C₂₀H₂₀F₆O₄PS₁₂ (space group P1̄, #2) | rVV10 (remark: without LO-TO splitting) | highest optical phonon frequency at Γ: 3086 cm⁻¹
Ir3 V2 Zn1 (space group P4/mmm, #123), under an applied pressure of 3 GPa | r2SCAN | density of electronic states g(E) within roughly 0.2 eV on either side of the Fermi level: 0.846 states/eV per atom
Cl1 Ge2 H4 I1 K2 (space group Pm, #6) | PBEsol | mean atomic volume: 23 Å3/atom
ordered Mg₀.₇₅Hg₀.₂₅Se₀.₅Te₀.₅ (space group Amm2, #38) | r2SCAN | mean atomic volume: 30 Å3/atom
18R-stannic selenide (space group R3̄m, #166) | PET-OMat-S+D3(BJ) (machine-learned potential) | mean atomic volume: 26 Å3/atom; vs observed: SnSe2 (P-3m1): volume 25.64 Å³/atom (diffraction)
Fe1 I1 O2 (space group C2/m, #12) | HSE06 | calculated energy band gap: 0.0 eV
Pb3 Sn1 Te4 (space group Cmmm, #65) | r2SCAN | compression modulus: 42 GPa
Cu1 Ga1 Se4 Si1 (space group Aem2, #39) | PET-OMat-S (machine-learned potential) | transverse wave speed c_T in a polycrystalline solid: 2.105 km/s | Debye temperature from elastic constants: 240.8 K
Lu2Br5 (space group P21/m), +3% uniaxial strain along [010] | HSE06+D3(BJ) (remark: doubtful: the average over energy may be far from the value at the Fermi level itself, and can even change the other way) | density of electronic states g(E) within roughly 0.4 eV on either side of the Fermi level: 0.352 states/eV per atom
ordered BaSn₀.₅Ge₀.₅O₃ (space group P4/mmm, #123), +2.4% biaxial strain parallel to (001) | optB86b-vdW | density of electronic states g(E) within roughly 0.2 eV on either side of the Fermi level: 0.177 states/eV per atom
MnFe3Pd3Ni (space group Pmm2) | v2-sregTM | density of electronic states g(E) within roughly 0.2 eV on either side of the Fermi level: 0.584 states/eV per atom | electron spin polarization in an energy window around E_F: -53.82 % | largest on-site spin moment: 3.543 μ_B
carbon ditelluride (CTe₂) (space group P4₂/mnm, #136) | HSE06+D3 | calculated lowest direct band-gap energy E_dir: 2.367 eV
AsOF (space group P21) | r2SCAN+D3(BJ) | calculated energy band gap: 4.6 eV
silver selenogallate (AgGaSe₂) (space group Aem2, #39) | HSE06 (remark: doubtful: it includes the strain energy of another functional's geometry) | total-energy difference E − E(ordered I4̄2d): 49.91 meV/atom
La1 Mn2 N1 Si1 (space group Cmcm, #63), [100] axis strained uniaxially by -0.75% | PBEsol+DMFT | calculated energy band gap: 0.0 eV
Cr1 Mo1 O6 V2 (space group R3, #146) | PBEsol | formation energy: -2.1 eV atom⁻¹
Al4 Ni2 Pt1 (space group R3̄m, #166) | SevenNet-l3i5 (machine-learned potential) | single-crystal elastic constant C11: 112.5 GPa | single-crystal elastic constant C12: 131.4 GPa | single-crystal elastic constant C13: 121.2 GPa | single-crystal elastic constant C33: 195.4 GPa | single-crystal elastic constant C44: 66.20 GPa
Au1 Bi1 Sr1 (space group I4₁md, #109) | PET-MAD-S 1.6 (machine-learned potential) | ΔE relative to P6̄m2: 22.99 meV/atom
Al1 O6 Sc1 Y2 (space group C2/m, #12) | HSE06 | formation energy: -3.5 eV atom⁻¹
ordered ZnSn₀.₅Ge₀.₅As₂ (space group Aem2, #39) | PET-OMat-S (machine-learned potential) | mean atomic volume: 25 Å3/atom
In4 Li1 Y5 (space group P4/mmm, #123), under an applied pressure of 3 GPa | CHGNet 0.3.0 (machine-learned potential) (remark: doubtful: it relaxed to a cell whose proportions differ from the given one's by over 8%) | mean atomic volume: 25 Å3/atom
ordered LaCuAl₀.₅In₀.₅Ga₂ (space group Pmm2, #25) | r2SCAN | mean atomic volume: 20 Å3/atom
Fe1 Ru1 S6 Sr2 (space group C2/m, #12) | HSE06 | density of electronic states g(E) within roughly 0.2 eV on either side of the Fermi level: 0.228 states/eV per atom | electron spin polarization in an energy window around E_F: -47.85 % | largest on-site spin moment: 3.771 μ_B
Cu1 In3 P2 Te2 (space group P4̄m2, #115) | r2SCAN | formation energy: -0.4 eV atom⁻¹